Computed values

## Y₃CuO (yttrium copper oxide) in P4/mbm, No. 127
r2SCAN results
lattice constant a: 6.514 Å
lattice constant c: 4.802 Å
density: 5.643 g/cm³
mean distance to the nearest neighbour: 2.496 Å

## Sc6WO12 in R-3
HSE06 results
calculated band gap: 4.73 eV

## Cr3Si-type trimolybdenum silicide, (001) in-plane biaxial strain of -3%
rMS-RPBEl results
reflectance at 589 nm: 58.27 %
refractive index at 589 nm: 4.375
extinction coefficient at 589 nm: 3.612
refractive index at 193 nm: 1.777
extinction coefficient at 193 nm: 2.761

## La4NbAs2Te in P2/m
HSE06 results
remark: doubtful: the run may have ended in a false, metastable or unconverged electronic or spin state
formation energy: -0.86 eV/atom

## AgIO₂Sr₂ in R-3m, No. 166
SOGGA results
hole mass (harmonic mean over directions): 0.649 m_e
shear modulus (Hill average): 18.31 GPa
Young's modulus (Hill average): 48.97 GPa
elastic constant C11: 80.83 GPa
elastic constant C12: 40.42 GPa

## Ag₂HgSeSiTe₃ in P1, No. 1
MACE-MPA-0 (machine-learned potential) results
shear modulus (Hill average): 7.10 GPa
Young's modulus (Hill average): 18.83 GPa
highest zone-centre vibration of the computed cell: 347.2 cm⁻¹
energy relative to the Cm order with 67% unlike pairs: 72.33 meV/atom
Poisson's ratio (Hill average): 0.326
longitudinal speed of sound in a polycrystal: 2.156 km/s

## Sr2Cu3O5 in Cmmm, -0.8% uniaxial strain along [100]
PBEsol results
volume: 12.9 Å³/atom

## mercury(II) sulfide in I-4m2, No. 119
PBEsol results
shear modulus (Hill average): 15.83 GPa
Young's modulus (Hill average): 43.67 GPa
Poisson's ratio (Hill average): 0.379
longitudinal speed of sound in a polycrystal: 3.278 km/s
transverse speed of sound in a polycrystal: 1.446 km/s
elastic Debye temperature: 165.1 K
experiment: HgS (cinnabar, P3121): longitudinal speed of sound 2.4 km/s, transverse speed of sound 1.27 km/s; HgS (phase not stated): Debye temperature 152 K (calorimetric, extrapolated to 0 K)

## HfSn₂PtS₈ (hafnium tin platinum sulfide) in P3m1, No. 156, (0001) in-plane biaxial strain of +1.2%
rev-vdW-DF2 results
calculated band gap: 0.61 eV

## NaLi2Rh3S6 in R-3, -0.8% uniaxial strain along [0001]
vdW-DF-cx results
remark: doubtful
electron effective mass: 0.40 m_e

## C₅H₅NO₃S in P2₁/c, No. 14, under an applied pressure of 3 GPa
HSE06+D3 results
electron effective mass: 1.70 m_e

## CaScS₂ (calcium scandium sulfide) in R-3m, No. 166
PBEsol results
formation energy: -2.09 eV/atom

## Mo2WAl in P4/mmm
PET-MAD-S 1.6 (machine-learned potential) results
bulk modulus: 210 GPa

## CrNbCN in P4/mmm
PBEsol results
lattice constant a: 3.075 Å
lattice constant c: 4.190 Å
density: 7.162 g/cm³
mean distance to the nearest neighbour: 2.095 Å
shortest distance from C to its first shell of neighbours: 2.095 Å
longest distance from C to its first shell of neighbours: 2.175 Å

## lapieite (CuNiS₃Sb), (001) in-plane biaxial strain of +0.5%
SevenNet-l3i5+D3(BJ) (machine-learned potential) results
remark: doubtful: it relaxed to a cell whose proportions differ from the given one's by over 8%
energy relative to the unstrained cell: 0.186 meV/atom
mean in-plane stress, positive in tension: 0.330 GPa

## SnH2F2 in C2/c
r²SCAN+D3(BJ) results
remark: doubtful
lattice constant a: 8.333 Å
lattice constant b: 4.443 Å
mean distance from the Sn site to its 4 nearest neighbours: 1.881 Å

## C₂₄H₁₅F₆O₈PSe₈ in P-1, No. 2, using the C₂₄H₁₅F₆O₈PS₈ cell parameters
r²SCAN+D3(BJ) results
calculated band gap: 0.00 eV

## Ag₂CuAl₅ intermetallic in Cmmm, No. 65, (010) in-plane biaxial strain of -1.5%
EAM (force field) results
energy relative to the unstrained cell: 2.716 meV/atom
mean in-plane stress, positive in tension: -1.827 GPa

## KB2SbO6 in R-3
HSE06 results
calculated smallest direct gap: 6.045 eV
shear modulus (Hill average): 38.57 GPa
Young's modulus (Hill average): 96.02 GPa
elastic constant C11: 200.7 GPa
elastic constant C12: 32.93 GPa
elastic constant C13: 34.10 GPa

## ordered ReSe₀.₇₅Te₁.₂₅ in Cm, No. 8
r²SCAN+rVV10 results
volume: 23.5 Å³/atom

## TbPdC₂ (terbium palladium carbide) in Amm2, No. 38
r2SCAN results
formation energy: -0.34 eV/atom

## B2 MnPd in Pm-3m, -2% biaxial strain in the (111) plane
SevenNet-l3i5 (machine-learned potential) results
remark: not the ground state
volume: 15.0 Å³/atom
experiment: unstrained MnPd (Pm-3m): volume 15.63 Å³/atom (diffraction)

## AgCd2InSe4 in Cm
PBEsol+D3 results
volume: 26.5 Å³/atom

## Ga₆O (gallium oxide) in R-3m, No. 166
PBEsol results
volume: 20.4 Å³/atom

## AsN₅Sc₆ in P31m, No. 157
PBEsol results
remark: doubtful
hole mass (harmonic mean over directions): 0.766 m_e

## CoO₂Pd delafossite, +1% [0001] uniaxial strain
PBEsol results
density of states within about 0.2 eV of the Fermi level: 0.180 states/eV per atom
mean Fermi velocity: 4.808 10⁵ m/s
energy relative to the unstrained cell: 1.390 meV/atom
uniaxial stress, positive in tension: 4.663 GPa

## stannic fluoride in C2/c, No. 15, under an applied pressure of 1 GPa
r²SCAN+D3(BJ) results
lowest optical phonon at the zone centre (negative if imaginary): 123.0 cm⁻¹

## TaW₂Ag intermetallic in Fm-3m, No. 225
PBEsol results
formation energy: 0.62 eV/atom

## HfCrRuAl intermetallic in F-43m, No. 216, (111) in-plane biaxial strain of +2.4%
rSCAN results
magnetic moment: 0.75 μB/atom

## TiS in P63/mmc, at 3 GPa
LDA results
volume: 13.7 Å³/atom
experiment: TiS (P63/mmc) at ambient pressure: volume 15.18 Å³/atom (diffraction)

## Ta₅Ag₃ intermetallic in C2/m, No. 12, (010) in-plane biaxial strain of -0.8%
r2SCAN results
lattice constant a: 10.08 Å
lattice constant b: 4.738 Å
lattice constant c: 6.399 Å
density: 14.48 g/cm³
mean distance to the nearest neighbour: 2.678 Å
shortest distance from Ta to its first shell of neighbours: 2.620 Å

## Ir₂PtPd intermetallic in P4/mmm, No. 123
r²SCAN+rVV10 results
calculated band gap: 0.00 eV